DFT results

With r²SCAN, we obtain for Nb2RuIr3 (Cmmm) a mean atomic volume of 15.1 Å³/atom.

With r²SCAN, we obtain for SrB4O7 (Pmn2_1, No. 31) a mean atomic volume of 8.4 Å³/atom. In the lab, it shows a volume of 8.37 Å³/atom (diffraction).

Calculations on Na2HgO2 (I4/mmm, No. 139) with HSE yield a mean atomic volume of 15.6 Å³/atom. Experimentally, Na2HgO2 (I4/mmm) has a volume of 15.49 Å³/atom (diffraction).

With r²SCAN, we obtain for SrLaIn (P6_3/mmc, No. 194) a mean atomic volume of 34.7 Å³/atom.

Calculations on TaO (Pm-3m) (no spin) with r²SCAN yield a mean atomic volume of 12.4 Å³/atom. Experiment gives TaO (Fm-3m) a volume of 10.50 Å³/atom (diffraction).

With r2SCAN+rVV10, we obtain for NiIn2Se4 (P-3m1) a mean atomic volume of 25.4 Å³/atom.

Calculations on SrCu2Si2 (I4/mmm, No. 139) with r²SCAN yield a mean atomic volume of 17.2 Å³/atom. Experiment gives it a volume of 17.64 Å³/atom (diffraction).

With r²SCAN, we obtain for ordered CdTe0.2S0.8 (I-4m2, No. 119) a mean atomic volume of 27.1 Å³/atom.

With GGA-PBEsol, we obtain for Li8Au (I4/mmm) a mean atomic volume of 17.5 Å³/atom.

Calculations on V5GaC2 (Immm, No. 71) with r2SCANh yield a mean atomic volume of 11.2 Å³/atom.

Calculations on LaMgGeSi (I4_1/amd, No. 141) with r²SCAN yield a mean atomic volume of 22.1 Å³/atom.

Calculations on CuInSnS4 thiospinel (Imma, No. 74) with r2SCAN+rVV10 yield a mean atomic volume of 20.5 Å³/atom.

Calculations on ordered GeTe0.25S0.75 (Pmn2_1, No. 31) with r2SCAN+rVV10 yield a mean atomic volume of 22.9 Å³/atom.

Calculations on NiMo17N36 (R3m, No. 160) with r2SCANh yield a mean atomic volume of 9.3 Å³/atom.

With r²SCAN, we obtain for Mn7ZnN2 (P4/mmm, No. 123) a mean atomic volume of 12.1 Å³/atom.

Calculations on Ni7Cu3 (R-3m) with GGA-PBEsol yield a mean atomic volume of 10.6 Å³/atom.

Calculations on CON2S2 (P212121) with r2SCAN+rVV10 yield a mean atomic volume of 17.2 Å³/atom.

Calculations on Ti4OsBi2 (I4/mcm, No. 140) with r²SCAN yield a mean atomic volume of 20.4 Å³/atom.

Calculations on Pd3Ag5 (Cmmm) with r²SCAN yield a mean atomic volume of 16.3 Å³/atom.

With r²SCAN, we obtain for MnGaGe (Immm, No. 71) a mean atomic volume of 16.2 Å³/atom.

With r2SCAN+rVV10, we obtain for VNi6Al (Fm-3m, No. 225) a mean atomic volume of 10.8 Å³/atom.

Calculations on MgHg4In2Te8 (I-4m2, No. 119) with r2SCAN+rVV10 yield a mean atomic volume of 34.6 Å³/atom.

With HSE, we obtain for orthorhombic MgGeN2 a mean atomic volume of 11.7 Å³/atom.

Calculations on RbLuO2 (R-3m, No. 166) with HSE yield a mean atomic volume of 16.4 Å³/atom. Measurements on it find a volume of 15.98 Å³/atom (diffraction).